First-principles data

Q: What does PET-MAD-S 1.6 (machine-learned potential) give for Mg2HgZn3Te6 (P3m1) (remark: without LO-TO splitting)?
A: The highest phonon wavenumber at q = 0 (without LO–TO splitting) is 291 cm-1.

Q: What does PBEsol give for NaSi2 (P4132) (remark: without LO-TO splitting)?
A: The highest phonon wavenumber at q = 0 (without LO–TO splitting) is 479 cm-1.

Q: What does PBEsol give for L12 Ag3Au (Pm-3m) (remark: without LO-TO splitting)?
A: The highest phonon wavenumber at q = 0 (without LO–TO splitting) is 173 cm-1.

Q: What does r2SCAN give for hexagonal ReB2 (P6_3/mmc) (ε = +2% along [1-100], all other strain components zero) (remark: without LO-TO splitting)?
A: The highest phonon wavenumber at q = 0 (without LO–TO splitting) is 785 cm-1.

Task: estimate the MACE-MPA-0 (machine-learned potential) result for Ag3PO3 (R3c) (remark: without LO-TO splitting).
Answer: highest phonon wavenumber at q = 0 (without LO–TO splitting) 802 cm-1

Q: What does MACE-MPA-0 (machine-learned potential) give for Ti4Ga3Al (Pmmm) (remark: without LO-TO splitting)?
A: The highest phonon wavenumber at q = 0 (without LO–TO splitting) is 303 cm-1.

Task: estimate the PET-OMat-S (machine-learned potential) result for CoSe (P63/mmc) (remark: without LO-TO splitting).
Answer: highest phonon wavenumber at q = 0 (without LO–TO splitting) 224 cm-1

Q: What does r2SCAN give for Cu2CN2 (I4/mmm) ((100)-plane biaxial strain: -0.75%) (remark: without LO-TO splitting)?
A: The highest phonon wavenumber at q = 0 (without LO–TO splitting) is 2004 cm-1.

Q: What does BLYP give for SnSiO4 (Cmmm) (remark: without LO-TO splitting)?
A: The highest phonon wavenumber at q = 0 (without LO–TO splitting) is 769 cm-1.

Q: What does PBEsol give for the yttrium protactinium oxide YPaO4 (I4_1/amd) ((001)-plane biaxial strain: +3%) (remark: without LO-TO splitting)?
A: The highest phonon wavenumber at q = 0 (without LO–TO splitting) is 635 cm-1.

Task: estimate the PBEsol result for tetragonal chalcocite (Cu2S) (+0.5% [110] uniaxial strain) (remark: without LO-TO splitting).
Answer: highest phonon wavenumber at q = 0 (without LO–TO splitting) 340 cm-1

Q: What does PBEsol give for ordered InP0.25As0.75 (Pm) (remark: without LO-TO splitting)?
A: The highest phonon wavenumber at q = 0 (without LO–TO splitting) is 302 cm-1.

Task: estimate the PBEsol result for the gallium indium oxide GaInO3 (R-3) (remark: without LO-TO splitting).
Answer: highest phonon wavenumber at q = 0 (without LO–TO splitting) 633 cm-1

Task: estimate the PET-MAD-S 1.6 (machine-learned potential) result for WMoP2As2 (Cm) (remark: without LO-TO splitting).
Answer: highest phonon wavenumber at q = 0 (without LO–TO splitting) 390 cm-1

Task: estimate the PBE result for KLaHfZrO6 (I-4) (remark: without LO-TO splitting).
Answer: highest phonon wavenumber at q = 0 (without LO–TO splitting) 774 cm-1

Q: What does PBEsol give for ordered MgS0.5Te0.5 (P6_3mc) (remark: without LO-TO splitting)?
A: The highest phonon wavenumber at q = 0 (without LO–TO splitting) is 381 cm-1.

Task: estimate the EAM (force field) result for AgCuAl3 intermetallic (R3m) (remark: without LO-TO splitting).
Answer: highest phonon wavenumber at q = 0 (without LO–TO splitting) 292 cm-1

Task: estimate the PET-OMAD-S (machine-learned potential) result for CaC2-type LuC2 (I4/mmm) (remark: without LO-TO splitting).
Answer: highest phonon wavenumber at q = 0 (without LO–TO splitting) 1569 cm-1

Q: What does PET-OMat-S (machine-learned potential) give for WMoO6 (P4mm) (-0.8% biaxial strain in the (001) plane) (remark: without LO-TO splitting)?
A: The highest phonon wavenumber at q = 0 (without LO–TO splitting) is 994 cm-1.

Q: What does PBE give for GaAl2 intermetallic (P-3m1) (-1.5% [0001] uniaxial strain) (remark: without LO-TO splitting)?
A: The highest phonon wavenumber at q = 0 (without LO–TO splitting) is 271 cm-1.

Q: What does PBE give for Cd3S2Te (P3m1) (remark: without LO-TO splitting)?
A: The highest phonon wavenumber at q = 0 (without LO–TO splitting) is 272 cm-1.

Task: estimate the MACE-MPA-0 (machine-learned potential) result for ScCu2InO4 (P-3m1) (remark: without LO-TO splitting).
Answer: highest phonon wavenumber at q = 0 (without LO–TO splitting) 679 cm-1

Task: estimate the PET-OMat-S (machine-learned potential) result for GaAlAsSb (P3m1) (-0.8% biaxial strain in the (0001) plane) (remark: without LO-TO splitting).
Answer: highest phonon wavenumber at q = 0 (without LO–TO splitting) 320 cm-1

Q: What does MACE-MPA-0+D3(BJ) (machine-learned potential) give for C40 WSi2 (under biaxial strain of -4.5% in the (0001) plane, other dimensions fixed) (remark: without LO-TO splitting)?
A: The highest phonon wavenumber at q = 0 (without LO–TO splitting) is 499 cm-1.
Experiment gives WSi2 (I4/mmm) a highest zone-centre phonon of 450 cm⁻¹ (film, Raman scattering).